Computed values

r2SCAN+U and HSE06 run on V3SnO9 (#9) (remark: signs depend on the cell's orientation) finished: piezoelectric stress constant (e31) = -0.04 C/m2, piezoelectric stress constant (e32) = -0.05 C/m2, piezoelectric stress constant (e33) = 0.04 C/m2, piezoelectric stress constant (e35) = 0.01 C/m2
r2SCAN run on In3Co (#136) finished: plasma frequency along the a axis = 2.2 eV, Drude plasma energy ħω_p in the c direction = 2.4 eV
r2SCAN+rVV10 and r2SCAN run on InAlS2 (C2/c) finished: centre of the most intense infrared absorption band = 399 cm-1, absolute infrared intensity of the most intense band = 646 km/mol, infrared intensity sum = 2014 km/mol, highest longitudinal-optic (LO) polar mode frequency = 481 cm-1
r2SCAN run on OII-HfO2 finished: maximum phonon frequency = 708 cm-1, average phonon frequency = 376 cm-1, T_D derived from the average phonon frequency = 722 K, maximum phonon gap = 0 cm-1, zero-point energy = 70.0 meV/atom, constant-volume specific heat capacity at 298 K = 0.264 kJ/(kg K) [experiment: HfO2 (P21/c): Debye temperature = 484 K (polycrystal, from elastic constants, from sonic-resonance elastic moduli)]